Calculated properties

* Ni₂Ga₃ (space group P3̄m1): SevenNet-0 (machine-learned potential) V/N 14.1 Å³ per atom; vs experiment: volume = 13.89 Å³/atom (diffraction)
* In₂AlNSb₂ (space group P3m1): LAK near-Fermi-level density of states (DOS, window half-width ≈ 0.4 eV) 0.154 states/eV per atom
* Nb₃CN₂ (space group Amm2): PET-OMAD-S (machine-learned potential) V/N 11.5 Å³ per atom
* In2Ga4Sb3As3 (space group P3m1), neutral Ga interstitial, 36-atom cell, from the pure elements: r2SCAN (remark: doubtful: it includes the strain energy of another functional's geometry) defect formation energy 1.56 eV
* molybdenum tetraphosphide (MoP₄) (space group C2/c), (0 0 1)-oriented surface, thickness t = 8.1 Å: PBE near-Fermi-level density of states (DOS, window half-width ≈ 0.2 eV) 0.357 states/eV per atom
* Zn3SeTe2 (space group P3m1): PET-MAD-S 1.6 (machine-learned potential) B0 50 GPa
* indium oxide (In₂O₃) (space group C2/m): PBEsol V/N 12.2 Å³ per atom; vs experiment: In2O3 (R-3c): volume = 12.61 Å³/atom (diffraction)
* 2H-tin disulfide (space group P3̄m1): LDA V/N 21.4 Å³ per atom